First-principles data

ScCoBN [No. 129]
functional: PBEsol
calculated E_g: 0.00 eV

Ga2S2Se [No. 109], Al-on-Ga substitution, 1 of 12 replaced
functional: SevenNet-0 (machine-learned potential)
substitution energy: -0.88 eV

Zr5Ti3N8 [Cmm2], neutral Zr vacancy (site 4 of 4), 32-atom cell, from the pure elements
functional: r2SCAN+D3(BJ)-ATM
energy of formation: 2.86 eV

TaWAu [No. 129]
functional: SCAN+rVV10
remark: doubtful: it includes the strain energy of another functional's geometry
formation energy per atom: -0.11 eV atom⁻¹

CaCu2O3 [No. 59]
functional: r2SCAN
lattice parameter along the a axis: 4.055 Å
lattice constant b: 10.21 Å
unit cell dimension c: 3.522 Å
experiment: a = 9.946, b = 4.079, c = 3.46 Å (on the paper's own axes)

Mg2YPd4Al [No. 166], (10-10) slab, 6.5 Å thick
functional: HSE06
remark: doubtful: it includes the strain energy of another functional's geometry
surface energy per unit area: 1.25 J/m²

Y2PdAg [No. 123], (110) slab, 5.0 Å thick
functional: r2SCAN+rVV10
work function Φ: 3.13 eV

BaCu2Ga5 [Immm], (010) surface, 17.7 Å film
functional: PBEsol
surface energy per unit area: 1.00 J/m²

Mg3Cu2Zn2P4 [P-3m1]
functional: SOGGA
DOS within ~0.4 eV of E_F: 0.076 states/eV per atom

ScBiSe3 [P21/m], (010) surface, 3.9 Å film
functional: WC
electron affinity (EA): 3.98 eV

YMo2Si2C [No. 123], Ge-on-Si substitution, 1 of 16 replaced
functional: r2SCAN
substitution energy: 0.28 eV

Mg2BrI3 [No. 6], freestanding sheet, 1-layer
functional: r2SCAN+rVV10
IP: 6.66 eV

Hf3Rh4In [No. 166], neutral Hf monovacancy (8-fold site), relative to the pure elements, supercell of 32 atoms
functional: r2SCAN+SOC
remark: doubtful: it includes the strain energy of another functional's geometry
energy of formation: 2.75 eV

La4SbSe2S [No. 74], (110) slab, 6.1 Å thick
functional: r2SCAN
mean NN distance: 3.001 Å
slab thickness between the outermost nuclei: 3.685 Å
shortest interatomic distance: 2.862 Å

Ba3Au4 [No. 71]
functional: vdW-DF3-opt1
DOS within ~0.2 eV of E_F: 0.597 states/eV per atom

V4Rh [No. 12]
functional: r2SCAN+SOC
DOS within ~0.2 eV of E_F: 0.784 states/eV per atom

TaRuCoGa [No. 216], neutral Ga-on-Ru antisite, relative to the pure elements, supercell of 32 atoms
functional: PBEsol
energy of formation: 1.75 eV

Ta5Al3C [P-31m], In substituting for Al, 1 in 18
functional: BEEF-vdW
DOS within ~0.4 eV of E_F: 0.415 states/eV per atom

CdZn3S4 [No. 8], neutral S monovacancy (site 1 of 4), calculated in a cell of 32 atoms
functional: HSE06
calculated largest energy gap near the Fermi level: 2.084 eV
calculated HOMO-LUMO gap: 2.084 eV
experiment: Cd0.25Zn0.75S (alloy, P63mc): band gap = 3.2 eV (film, optical absorption)

Pt2SSe2Te [No. 8]
functional: LDA
remark: doubtful: it includes the strain energy of another functional's geometry
formation energy per atom: -0.35 eV atom⁻¹

Ba3SrNb2O9 [No. 164], Si-on-O substitution (6-fold site), 1 of 18 replaced
functional: HSE06
remark: doubtful
calculated largest energy gap near the Fermi level: 1.101 eV
total spin magnetic moment of the cell: 0.500 μ_B
maximum site-projected spin moment: 0.164 μ_B

La2Pd6Al [No. 164], (10-10) slab, 14.9 Å thick
functional: PBEsol
DOS within ~0.2 eV of E_F: 0.378 states/eV per atom

AgPb2ClBr4 [C2/m], Bi substituting for Pb, 1 in 6
functional: PBEsol
calculated HOMO-LUMO gap: 0.472 eV

Y2Cu6Al [P-3m1]
functional: r2SCAN
average volume per atom: 15.9 Å³ per atom

Sc6O4N [No. 5]
functional: SevenNet-l3i5 (machine-learned potential)
formation energy per atom: -2.53 eV atom⁻¹

anti-CdCl2-type Cs2O [R-3m]
functional: PBEsol
lattice parameter along the a axis: 4.125 Å
unit cell dimension c: 20.65 Å
experiment: a = 4.256, c = 18.99 Å (anti-CdCl2 type, single crystal, single-crystal X-ray diffraction)

Rb2GeClI3 [No. 71]
functional: PET-MAD-S 1.6 (machine-learned potential)
average volume per atom: 40.7 Å³ per atom

Sr2Zn6Ga3 [P-62m]
functional: r2SCAN
average volume per atom: 20.2 Å³ per atom

YScInAl [No. 99], Ga-on-In substitution, 1 of 8 replaced
functional: r2SCAN+SOC
remark: doubtful: it includes the strain energy of another functional's geometry
substitution energy: -0.08 eV

CsAgS3 [No. 15], (001) slab, 10.3 Å thick
functional: PBEsol
surface energy per unit area: 0.14 J/m²

hexagonal Mn3Ga
functional: rMS-RPBEl
remark: not the ground state
DOS within ~0.4 eV of E_F: 0.826 states/eV per atom
spin polarisation of the electronic states near the Fermi level: -50.04 %
maximum site-projected spin moment: 3.433 μ_B
experiment: ordered moment = 2.4 μB (D0_19, for Mn)

Ga2Al2AsSb3 [No. 6], neutral Ga monovacancy (site 2 of 4), relative to the pure elements, supercell of 32 atoms
functional: r2SCAN+SOC
remark: doubtful: it includes the strain energy of another functional's geometry
energy of formation: 2.46 eV